Computed values

Q: What does HSE06@PBE give for TaNbO<sub>5</sub> (P2<sub>1</sub>/m, #11)?
A: The calculated E<sub>g</sub>^dir is 4.833 eV.

Task: estimate the DFT (PBEsol) result for the Sr<sub>2</sub>MgB<sub>2</sub>S<sub>6</sub>(1 0 0) surface (C2/m, #12) (4.8-Å-thick slab).
Answer: E<sub>vac</sub> − E<sub>VBM</sub> 4.4 eV

Task: estimate the PBEsol+D3 result for the ordered GaP<sub>0.4</sub>As<sub>0.6</sub>(11-20) surface (R3m, #160) (5.9-Å-thick slab).
Answer: EA 4.9 eV

Q: What does AM05 give for a N dopant on an O site (site 4 of 5) in LaP<sub>3</sub>O<sub>9</sub> (C222<sub>1</sub>, #20) (1 of 18 replaced)?
A: The net spin magnetization integrated over the cell is 1 Bohr magnetons.

Q: What does MACE-MPA-0 (machine-learned potential) give for a neutral vacancy on the Si sublattice (next to 3 C and 1 Ge) in ordered Si<sub>1.5</sub>Ge<sub>0.5</sub>C (C2, #5) (supercell size: 36 atoms, reference: pure elements)?
A: The E<sub>form</sub> is 0.6 eV.

Task: estimate the DFT (PBEsol) result for a neutral S vacancy (next to 1 Ti and 2 Zr) in ZrTiS4 (P21/m) (24-atom cell) (remark: doubtful: the moment doesn't fit the electron count, so bands are partly filled on this k-mesh).
Answer: net spin magnetization integrated over the cell 1.223 Bohr magnetons and largest atomic spin magnetic moment 0.217 Bohr magnetons

Q: What does PBEsol+U give for Ba2Sr2MoRuO8 (Amm2)?
A: The calculated band gap is 0.2 eV.

Q: What does PW91 give for the HfSi(10-10) surface (P6<sub>3</sub>/mmc, #194) (9.6-Å-thick slab)?
A: The work function Φ is 4.3 eV.

Q: What does r²SCANh give for the (11-20) surface of delafossite CuInO2 (R-3m) (9.9 Å film)?
A: The E<sub>vac</sub> − E<sub>VBM</sub> is 4.9 eV.

Task: estimate the DFT (PBEsol) result for a Ga dopant on a Ge site in GeSi<sub>2</sub>C<sub>2</sub>Sn (P3m1, #156) (1 of 4 replaced) (remark: doubtful: it includes the strain energy of another functional's geometry).
Answer: substitution energy 0.1 eV

Q: What does MACE-MPA-0 (machine-learned potential) give for NaLiCO<sub>3</sub> (C2/m, #12)?
A: The ΔE<sub>f</sub> is -1.9 eV per atom.

Q: What does HSE06 hybrid DFT give for the Sr<sub>2</sub>FeH<sub>6</sub>(1 1 1) surface (Fm-3m, #225) (4.3-Å-thick slab) (remark: doubtful)?
A: The EA is 1.0 eV.

Q: What does SevenNet-0 (machine-learned potential) give for Hg<sub>2</sub>Zn<sub>3</sub>SeTe<sub>4</sub> (Imm2, #44)?
A: The atomic volume is 31 A^3/atom.

Task: estimate the DFT (PBEsol) result for Te (Pm-3m, #221).
Answer: atomic volume 31 A^3/atom
In the lab, Te (P3121) shows a volume of 33.94 Å³/atom (diffraction).

Task: estimate the DFT (PBE) result for Fe2CoCu (Pmmm).
Answer: ΔE<sub>f</sub> 0.1 eV per atom

Task: estimate the DFT (PBEsol) result for the (11-20) surface of CdAg (P-6m2) (10.5 Å film).
Answer: calculated band gap 0.0 eV
Measurements on bulk CdAg (Pm-3m) find a band gap of 0 eV (metallic, no gap).

Task: estimate the r²SCAN+rVV10 result for ordered Hf<sub>0.5</sub>Zr<sub>0.5</sub>Cl<sub>4</sub> (P2, #3) (remark: doubtful).
Answer: electron band mass 6.29 m₀

Task: estimate the MACE-MPA-0 (machine-learned potential) result for CaCu5-type SrPt<sub>5</sub>.
Answer: atomic volume 19 A^3/atom
In experiments on SrPt5 (P6/mmm), the volume is 18.35 Å³/atom (diffraction).

Task: estimate the PW91 result for CsCl-type LiAg.
Answer: atomic volume 16 A^3/atom
Measurements on LiAg (Pm-3m) find a volume of 15.90 Å³/atom (diffraction).

Task: estimate the PET-OMat-S (machine-learned potential) result for the TaTiSi<sub>2</sub>(0 1 0) surface (Pmc2<sub>1</sub>, #26) (5.0-Å-thick slab).
Answer: E<sub>surf</sub> 2.4 J m-2

Task: estimate the PBE+D3 result for a thin film exposing the (10-10) face of ZnTe (thickness ~11 Å, S replacing the outermost Te atoms).
Answer: EA 3.7 eV

Q: What does SevenNet-0 (machine-learned potential) give for TaV<sub>2</sub>Co<sub>6</sub>Ni<sub>3</sub> (R-3m, #166)?
A: The ΔE<sub>f</sub> is -0.2 eV per atom.

Task: estimate the PET-OMat-S+D3(BJ) (machine-learned potential) result for a neutral vacancy on the S sublattice (next to 1 Ga and 3 Li) in LiGaS<sub>2</sub> (P3m1, #156) (supercell size: 36 atoms, reference: pure elements).
Answer: E<sub>form</sub> 1.6 eV

Q: What does HSE06@PBE give for the In<sub>2</sub>GaP<sub>3</sub>(1 0 0) surface (I-4m2, #119) (8.1-Å-thick slab)?
A: The calculated E<sub>g</sub>^dir is 2.033 eV.